DFT results

PET-OMat-S (machine-learned potential) gives SrAuAs (space group P63/mmc) (remark: without LO-TO splitting) a highest zone-center phonon frequency of 150 cm⁻¹.

PBE predicts that chalcopyrite MgSiN2 (under 7.5 GPa) (remark: without LO-TO splitting) has a highest zone-center phonon frequency of 885 cm⁻¹. Experimentally, MgSiN2 (wurtzite-derived orthorhombic, Pna21) at ambient pressure has a highest zone-centre phonon of 1026 cm⁻¹ (powder, Raman).

SevenNet-l3i5 (machine-learned potential) predicts that CoF2 (space group P42/mnm) (+1.6% biaxial (001) strain at constant perpendicular cell length) (remark: without LO-TO splitting) has a highest zone-center phonon frequency of 438 cm⁻¹.

MACE-MPA-0 (machine-learned potential) gives MgSiO3 (space group C2/m) (remark: without LO-TO splitting) a highest zone-center phonon frequency of 951 cm⁻¹. In the lab, MgSiO3 (R-3) shows a highest zone-centre phonon of 802 cm⁻¹ (powder, 293 K, Raman spectroscopy).

PET-OMAD-S (machine-learned potential) predicts that hexagonal Na3Sb (space group P63/mmc) ((0001)-plane biaxial strain: +1.5%) (remark: without LO-TO splitting) has a highest zone-center phonon frequency of 196 cm⁻¹.

MACE-MPA-0 (machine-learned potential) predicts that SnPbTi2O6 (space group P4mm) (remark: without LO-TO splitting) has a highest zone-center phonon frequency of 801 cm⁻¹.

PBEsol gives kalsilite KAlSiO4 (space group P31c) (remark: without LO-TO splitting) a highest zone-center phonon frequency of 1101 cm⁻¹.

GFN1-xTB (tight binding) gives Sn2GeSi (space group P-4m2) (under 3 GPa) (remark: without LO-TO splitting) a highest zone-center phonon frequency of 364 cm⁻¹.

PBE gives ZrHfN2 (space group P4/mmm) (remark: without LO-TO splitting) a highest zone-center phonon frequency of 495 cm⁻¹.

MACE-MPA-0 (machine-learned potential) gives CaSrO4 (space group I422) (remark: without LO-TO splitting) a highest zone-center phonon frequency of 807 cm⁻¹.

PBEsol predicts that Pb3CGe2 (space group P3m1) (remark: without LO-TO splitting) has a highest zone-center phonon frequency of 446 cm⁻¹.

MACE-MPA-0 (machine-learned potential) gives V4MoN5 (space group R-3m) (remark: without LO-TO splitting) a highest zone-center phonon frequency of 421 cm⁻¹.

SevenNet-l3i5 (machine-learned potential) predicts that Hf2ZrNbO8 (space group Amm2) (remark: without LO-TO splitting) has a highest zone-center phonon frequency of 661 cm⁻¹.

PBEsol predicts that Sn3SeTe2 (space group P-3m1) ((0001)-plane biaxial strain: +1.2%) (remark: without LO-TO splitting) has a highest zone-center phonon frequency of 139 cm⁻¹.

PBEsol predicts that VFeSb (space group F-43m) (remark: without LO-TO splitting) has a highest zone-center phonon frequency of 287 cm⁻¹.

PBEsol gives LiLaCdAs2 (space group Pmmm) (cell parameters taken from LiLaCdP2) (remark: without LO-TO splitting) a highest zone-center phonon frequency of 441 cm⁻¹.